- Sr3FeWO7 (I4mm): SevenNet-l3i5 (machine-learned potential) elastic constant C44 49.61 GPa, Poisson's ratio (Hill average) 0.286, longitudinal speed of sound in a polycrystal 5.586 km/s, transverse speed of sound in a polycrystal 3.059 km/s, elastic Debye temperature 418.8 K
- L12 PtNi3, on the lattice of MnNi3: PBE elastic constant C44 163.6 GPa, largest spin moment on one atom 0.641 μB
- SnGe9Si6 (P3m1): PET-MAD-S 1.6 (machine-learned potential) elastic constant C44 35.58 GPa
- ZnO (P42/mnm): rigid-ion Morse (force field) elastic constant C44 34.84 GPa, Poisson's ratio (Hill average) 0.401, longitudinal speed of sound in a polycrystal 5.630 km/s, transverse speed of sound in a polycrystal 2.285 km/s, elastic Debye temperature 335.1 K; vs experimental value: ZnO (P63mc): Poisson's ratio 0.35, transverse speed of sound 2.84 km/s (Voigt-Reuss-Hill average of measured elastic constants); ZnO (wurtzite, P63mc): Debye temperature 416 K (extrapolated to 0 K); ZnO (zincite, P63mc): longitudinal speed of sound 6.4 km/s